Compound; Symmetry; System; Functional; Remark; Result; measured
monoclinic Fe3K2O4; C2/c, monoclinic; -; r2SCAN; -; maximum spin magnetic moment on a single atom 3.540 Bohr magnetons; -
monoclinic Sc2GeSiO7; Cm, monoclinic; -; PBE; -; "minimum first-shell distance around O 1.618 angstrom; maximum first-shell bond length around oxygen 1.768 angstrom"; -
trigonal ReTiS3Se; P3m1, trigonal; under 3 GPa; PBE+D3(BJ); -; atomic volume 17 Å3/atom; -
trigonal GaBSb2; P3m1, trigonal; -; LDA; -; "mean density of states in a window of roughly ±0.2 eV centred on EF 0.100 states/eV per atom; Voigt–Reuss–Hill shear modulus 44.73 GPa; Young's modulus (Voigt–Reuss–Hill average) 111.7 GPa; single-crystal elastic constant C11 130.1 GPa; single-crystal elastic constant C12 44.15 GPa; single-crystal elastic constant C13 35.15 GPa"; -
cubic Cd3Y; Fm-3m, cubic; under 3 GPa; r2SCAN; without LO-TO splitting; top zone-centre optical mode 170 cm^-1; -
tetragonal Hg2Eu2Mg; P4/mbm, tetragonal; -; PBE+U; -; "a 8.052 angstrom; lattice parameter c 4.791 angstrom"; -
Mo2Se3Te; Pmm2; -2.25% biaxial strain in the (010) plane, other dimensions held; HSE06@PBE; -; calculated lowest direct band-gap energy E_dir 1.157 eV; Mo2Se3Te (alloy, P63/mmc): optical gap = 1.42 eV (1 layer, photoluminescence peak)
GeSnS3Se; P3m1; -; PBE+D3(BJ); -; atomic volume 22 Å3/atom; -
CdZn3S2Se2; P3m1; -; PBE; -; atomic volume 23 Å3/atom; -
tetragonal Mo3W; P4/mmm, tetragonal; -; PBE; -; compression modulus 276 GPa; -
NbSe2; R-3m; -; PBE+D3(BJ); without LO-TO splitting; top zone-centre optical mode 312 cm^-1; -
cubic ZrBaO3; Pm-3m, cubic; lattice fixed to that of PbZrO3; GW (G₀W₀@PBE); -; calculated lowest direct band-gap energy E_dir 4.933 eV; unstrained ZrBaO3 (cubic perovskite, Pm-3m): smallest direct gap = 4.86 eV (UV-visible transmittance)
ZrVSe4; Pc; -; HSE06; -; calculated energy gap 0.0 eV; -
tetragonal AlAg2Pt2As; P4mm, tetragonal; ε_biax = -0.5% in the (100) plane; revPBE; -; mean density of states in a window of roughly ±0.2 eV centred on EF 0.543 states/eV per atom; -
rhombohedral Al2GaB2N5; R3m, rhombohedral; uniaxial strain ε = -2.4% along [0001]; PBE; -; static dielectric constant 11; -
monoclinic Nb3VTa2C6; C2/m, monoclinic; ε_biax = +2.25% in the (100) plane; PBEsol; -; calculated energy gap 0.0 eV; -
YScGaN3; P3m1; -; PBE; -; static dielectric constant 58; -
epsilon-FeSi; -; ε_biax = +0.8% in the (001) plane; GW (G₀W₀@PBEsol); -; calculated lowest direct band-gap energy E_dir 0.241 eV; unstrained FeSi (cubic FeSi (B20), P213): smallest direct gap = 0.07 eV (single crystal, 7 K, spectroscopic ellipsometry)
ZrPtS4; P2/m; +1.6% biaxial strain in the (100) plane, other dimensions held; PBE+D3(BJ)-ATM; -; "strain-induced change in total energy 4.779 meV per atom; average in-plane normal stress (+ tensile, − compressive) 2.321 GPa"; -
SnNb2S6; P-3m1; on the lattice of SnPt2S6; PBE; -; mean density of states in a window of roughly ±0.2 eV centred on EF 0.598 states/eV per atom; -
monoclinic Al8P7Sb; Cm, monoclinic; -; PET-OMat-S (machine-learned potential); without LO-TO splitting; top zone-centre optical mode 447 cm^-1; -
hexagonal Pd3Co; P6_3/mmc, hexagonal; under 4 GPa; r2SCAN; doubtful: it includes the strain energy of another functional's geometry; relative enthalpy ΔH vs. the P4/mmm polymorph -11.69 meV per atom; -
tetragonal ZnCa4O5; I4/mmm, tetragonal; -; PET-MAD-S 1.6+D3(BJ) (machine-learned potential); -; atomic volume 13 Å3/atom; -
orthorhombic HfZr3O8; Pmm2, orthorhombic; +3% [001] uniaxial strain, lateral dimensions fixed; PBEsol; -; "hole effective mass (harmonic mean over directions) 1.241 m₀; strain-induced change in total energy 8.199 meV per atom; σ (uniaxial, tension positive) 8.027 GPa"; -